DFT results

As measured, unstrained BeO (wurtzite, P63mc) has a band gap of 10.6 eV. At the LDA level, wurtzite BeO (P63mc) (+2% uniaxial strain along [1-100]) shows a theoretical band gap Eg of 7.49 eV.

At the HSE06 level, TaRh2Cu (Fm-3m, no. 225) shows a volume per atom of 14.1 Å^3/atom.

According to HSE06, CsBeBrCl2 (Cc, no. 9) (ε_[100] = -2.4%, uniaxial) has a theoretical minimum vertical band gap of 6.454 eV.

At the SevenNet-0 (machine-learned potential) level, Ru4NiRh3P4 (P-43m, no. 215) shows a softest optical mode frequency at q = 0 (negative if unstable) of 83.03 1/cm.

At the PBEsol+DMFT level, Mn2Ge (P63/mmc, no. 194) (+1% isotropic strain within the (0001) plane) shows a largest paramagnetic-state d-shell local moment at long times of 3.308 Bohr magnetons and a highest instantaneous on-site magnetic moment of the d electrons of 3.515 Bohr magnetons.

According to r2SCAN, Be2SnSiAs4 (I-4, no. 82) (+0.8% isotropic strain within the (110) plane) has a volume per atom of 20.8 Å^3/atom.

At the HSE06 level, Ti3MoAl2 (P4/mmm, no. 123) (with the lattice vectors of Ti3MoGa2) shows a theoretical band gap Eg of 0.00 eV.

At the PBEsol level, AgGaZn5 (P4/mmm, no. 123) shows a volume per atom of 15.9 Å^3/atom.

At the HSE06 level, AcInSe2 (P21/m, no. 11) (with the lattice vectors of AcInTe2) shows a theoretical minimum vertical band gap of 2.061 eV.

According to PET-MAD-S 1.6 (machine-learned potential), MgYCuZn (F-43m, no. 216) has a softest optical mode frequency at q = 0 (negative if unstable) of 95.13 1/cm.

According to PBEsol, Ga2Si2O7 (C2/m) has a formation enthalpy of -2.38 eV per atom.

According to PBEsol, InGa2AsSb2 (P3m1) (-2.4% biaxial strain in the (0001) plane) has a volume per atom of 27.6 Å^3/atom.

According to PET-OMat-S (machine-learned potential), InCu3S2 (C2/m, no. 12) has a volume per atom of 18.1 Å^3/atom.

According to r2SCAN, TaZrC (P3m1) has a softest optical mode frequency at q = 0 (negative if unstable) of 125.5 1/cm.

At the PBEsol level, InAl4Sb5 (I-4m2, no. 119) shows a softest optical mode frequency at q = 0 (negative if unstable) of 39.04 1/cm.

According to r²SCAN+D3(BJ)-ATM, RbMgInBr6 (P312, no. 149) has a volume per atom of 34.8 Å^3/atom.